First-principles data

According to DFT (r2SCAN), ZrNbO4 (I4_1md, tetragonal) has a calculated Eg of 0.00 eV. According to hybrid DFT (HSE06), a randomly mixed alloy of La3Ir0.875Nb0.125O7 (Cmcm, orthorhombic) has a calculated Eg of 1.68 eV. According to DFT (r2SCAN), Y2Cu2O5 (Pna21) has a calculated Eg of 1.45 eV. According to r2SCAN+rVV10, CaRhSn (P4/nmm) has a calculated Eg of 0.00 eV. According to hybrid DFT (HSE06), a randomly mixed alloy of Ca4BiAsO (I4/mmm, tetragonal) has a calculated Eg of 1.64 eV. According to hybrid DFT (HSE06), a randomly mixed alloy of CdMgSe (Cd content 11.4%) (F-43m, cubic) has a calculated Eg of 3.33 eV. According to r2SCAN+rVV10, KLa2Cl7 (Cmmm, orthorhombic) has a calculated Eg of 4.43 eV. At the hybrid DFT (HSE06) level, a randomly mixed alloy of HfSSe (P-3m1, trigonal) shows a calculated Eg of 1.48 eV. According to hybrid DFT (HSE06), a randomly mixed alloy of Sc3.75As0.25C3 (I-43d, cubic) has a calculated Eg of 1.18 eV. According to r2SCAN+rVV10, Li2Cd(CO3)2 (R-3, rhombohedral) has a calculated Eg of 3.91 eV. At the hybrid DFT (HSE06) level, a randomly mixed alloy of Ca0.5Y0.5VO3 (Pnma, orthorhombic) shows a calculated Eg of 1.22 eV. According to hybrid DFT (HSE06), a randomly mixed alloy of Sn0.875Rh0.125S (Pnma, orthorhombic) (remark: The cell didn't keep the structure that is given, since its atoms moved up to 1.4 Å from their sites, so its values are those of a distorted form) has a calculated Eg of 0.82 eV. According to hybrid DFT (HSE06), a randomly mixed alloy of V0.5Mn0.5O2 (P4_2/mnm, tetragonal) has a calculated Eg of 1.68 eV. According to hybrid DFT (HSE06), a randomly mixed alloy of Ni0.75Mg0.25Ta2O6 (P4_2/mnm, tetragonal) has a calculated Eg of 4.42 eV. According to hybrid DFT (HSE06), a randomly mixed alloy of LiNb0.75Ta0.25O3 (R3c, rhombohedral) has a calculated Eg of 5.06 eV. Experiment gives undoped LiNb0.75Ta0.25O3 (alloy, R3c) a band gap of 4.1 eV (diffuse reflectance). At the hybrid DFT (HSE06) level, a randomly mixed alloy of SiSn (Sn content 6.7%) (Fd-3m, cubic) shows a calculated Eg of 1.08 eV.